r2SCAN meta-GGA predicts that BaCu₂GaSe₄ (I-42m, no. 121) has a plasma frequency of 1.83 eV, a rms Fermi velocity of 2.47 ×10⁵ m/s, a resistivity times mean free path of 39.8 ×10⁻¹⁶ Ω m², a lowest plasma frequency of 1.40 eV, a highest plasma frequency of 2.02 eV and a resistivity times mean free path along best axis of 33.5 ×10⁻¹⁶ Ω m².
r2SCAN+rVV10 predicts that C₁₂H₁₀Cu₂N₄O₈ (P2₁/c, no. 14) has a field gradient Vzz (Cu) of -13.4 ×10²¹ V/m², a field gradient's asymmetry (Cu) of 0.47, a quadrupole coupling size (Cu) of 71.1 MHz and a highest NQR line (Cu) of 36.8 MHz.
r2SCAN+rVV10 gives La₄Bi₂O (I4/mmm, no. 139) a plasma frequency of 2.73 eV, a rms Fermi velocity of 3.73 ×10⁵ m/s, a resistivity times mean free path of 26.7 ×10⁻¹⁶ Ω m², a lowest plasma frequency of 2.01 eV, a highest plasma frequency of 3.03 eV and a resistivity times mean free path along best axis of 23.3 ×10⁻¹⁶ Ω m².
r2SCAN meta-GGA gives CrCu4Sn (F-43m) a reflectance (450 nm) of 60 %, a reflectance (550 nm) of 70 %, a reflectance (633 nm) of 68 % and a reflectance (650 nm) of 68 %.
r2SCAN shifted to the HSE06 gap gives Ag₂SO₃ (P2₁/c, no. 14) a refractive index at long wavelengths of 2.04, an electronic permittivity of 4.14, a refractive index at 589 nm of 2.11, a birefringence at long wavelengths of 0.090, a birefringence at 589 nm of 0.128 and a Abbe number of 17.
r2SCAN meta-GGA predicts that edgarbaileyite (Hg₆Si₂O₇) has a distance to the next valence band of 0.35 eV.
r2SCAN+U gives CoVAsO₆ (P-31c, no. 163) a quadrupole coupling size (V) of 3.37 MHz, a highest NQR line (V) of 0.723 MHz, a field gradient Vzz (As) of 0.28 ×10²¹ V/m², a field gradient's asymmetry (As) of 0.00, a quadrupole coupling size (As) of 2.10 MHz and a highest NQR line (As) of 1.05 MHz.
r2SCAN+rVV10 gives SrLa2InO (P4/mmm) an interband ε2 (0.5 eV) of 4.2, an interband ε2 (0.75 eV) of 17, an interband ε2 (1 eV) of 34, an interband ε2 (1.25 eV) of 33, an interband ε2 (1.5 eV) of 23 and an interband ε2 (2 eV) of 15.
r2SCAN+rVV10 predicts that AgSbBrCl₆ (C2, no. 5) has a nearest neighbours (Sb–Cl) of 2.40 Å, a nearest neighbours (Br–Cl) of 2.46 Å and a nearest neighbours (Ag–Cl) of 2.68 Å.
r2SCAN+rVV10 gives C₁₄H₂₄Br₃CoN₄ (P-1, no. 2) a formation energy of -0.2 eV/atom.
r2SCAN+rVV10 gives Ba₃P₂ (I-42d, no. 122) a hole mass (in the ab plane) of 0.80 m_e and a hole mass (along c) of 2.0 m_e.
r2SCAN meta-GGA predicts that Sc4AlN2S (P-6m2) has a wavelength (dip in reflectance) of 620 nm and a reflectance (dip in reflectance) of 39 %.
r2SCAN+rVV10 gives C₁₃H₁₅NO₄S (P2₁, no. 4) an electrons per atom (filled shells, N 2p) of 3.7, a band centre from the valence band top (filled shells, N 2p) of -6.22 eV, an electrons per atom (filled shells, S 3p) of 4.4 and a band centre from the valence band top (filled shells, S 3p) of -1.34 eV.
r2SCAN+rVV10 gives Rb₄Cu₂BiAs (Amm2, no. 38) a mean Bader charge (Rb) of 0.71 e, a mean Bader charge (Cu) of -0.22 e, a mean Bader charge (Bi) of -1.18 e and a mean Bader charge (As) of -1.24 e.
r2SCAN+rVV10 gives C6H14Mn2N2O10P2 (P21/c) a volume of 9 Å³/atom. Experiment gives it a volume of 9.28 Å³/atom (293 K, diffraction).
r2SCAN+rVV10 gives GeAs2Te4 (Pnma) a mean Bader basin volume (Ge) of 21.6 Å³, a mean Bader basin volume (As) of 21.6 Å³ and a mean Bader basin volume (Te) of 34.9 Å³.
r2SCAN meta-GGA predicts that Sc₄RuZn (P4/mmm, no. 123) has a volume of 20 Å³/atom.
r2SCAN+rVV10 gives Ag₂Br₄Cl (C2/m, no. 12) a volume of 28 Å³/atom.
r2SCAN meta-GGA gives Sr₂Pd₂Ga (Fdd2, no. 43) a width of hyperbolic range of 0.00 eV and a mean interband ε2 from 800 to 2500 nm of 39.
r2SCAN meta-GGA gives La₃Ag₂Zn (P4/mmm, no. 123) an electrons per atom (filled shells, La 5d) of 2.4, a band centre from the Fermi level (filled shells, La 5d) of -1.64 eV, an electrons per atom (filled shells, La 4f) of 0.1, a band centre from the Fermi level (filled shells, La 4f) of -1.28 eV, an electrons per atom (filled shells, Ag 4d) of 9.7 and a band centre from the Fermi level (filled shells, Ag 4d) of -5.06 eV.
r2SCAN meta-GGA predicts that YbCu₄Al₈ (I4/mmm, no. 139) has an electrons per atom (filled shells, Yb 5d) of 2.5, a band centre from the Fermi level (filled shells, Yb 5d) of -3.49 eV, an electrons per atom (filled shells, Yb 4f) of 13.7, a band centre from the Fermi level (filled shells, Yb 4f) of -0.52 eV, an electrons per atom (filled shells, Cu 3d) of 9.7 and a band centre from the Fermi level (filled shells, Cu 3d) of -4.32 eV.
r2SCAN+U gives HfVF₆ (C2/m, no. 12) an electrons per atom (filled shells, Hf 5d) of 1.4, a band centre from the valence band top (filled shells, Hf 5d) of -7.46 eV, an electrons per atom (filled shells, V 3d) of 3.4, a band centre from the valence band top (filled shells, V 3d) of -0.67 eV, an electrons per atom (filled shells, F 2p) of 5.6 and a band centre from the valence band top (filled shells, F 2p) of -6.53 eV.
r2SCAN shifted to the HSE06 gap predicts that LiPrO₂ (P2₁/c, no. 14) (remark: 4f levels left out) has an onset of direct absorption at 1 per μm of 5.48 eV, a computed onset above band gap of 0.53 eV, an onset of direct absorption at 10 per μm of 5.90 eV, a direct absorption at 589 nm of 0.00 per μm and an efficiency of an ideal solar cell 0.5 μm thick by direct absorption of 0.0 %.
r2SCAN meta-GGA predicts that La₂ScSn₂ (P4/mbm, no. 127) has a volume of 31 Å³/atom.
r2SCAN shifted to the HSE06 gap with spin–orbit coupling predicts that TlPbYBr₆ (P-31c, no. 163) has a refractive index at 589 nm (across c) of 2.14 and a refractive index at 589 nm (along c) of 2.08.
r2SCAN shifted to the HSE06 gap predicts that Cs4AmO5 (I4) has a computed onset above band gap of 0.02 eV, an onset of direct absorption at 10 per μm of 3.91 eV, a direct absorption at 589 nm of 0.00 per μm and an efficiency of an ideal solar cell 0.5 μm thick by direct absorption of 8.0 %.
r2SCAN meta-GGA gives MnP₄ (Cc, no. 9) a hole mass (along b) of 0.94 m_e, a hole mass (at 16° from a) of 1.3 m_e and a hole mass (at 16° from the normal to the ab plane) of 5.0 m_e.
r2SCAN meta-GGA gives AgBiCr2O8 (I-4) a distance to the next valence band of 0.08 eV.
r2SCAN meta-GGA predicts that Ti₂MoNi (Fm-3m, no. 225) has an interband ε2 (0.5 eV) of 87, an interband ε2 (0.75 eV) of 70, an interband ε2 (1 eV) of 68, an interband ε2 (1.25 eV) of 50, an interband ε2 (1.5 eV) of 38 and an interband ε2 (2 eV) of 25.
r2SCAN with spin–orbit coupling predicts that CsLuGeS3 (P21/m) has a r2SCAN gap with the coupling of 1.40 eV.
r2SCAN+rVV10 predicts that Cs₂SnI₄Br₂ (C2/m, no. 12) has a quadrupole coupling size (Br) of 273 MHz and a highest NQR line (Br) of 137 MHz.
r2SCAN meta-GGA predicts that Sc4PTe3 (Cmmm) has a states at the Fermi level of 0.49 per eV per atom.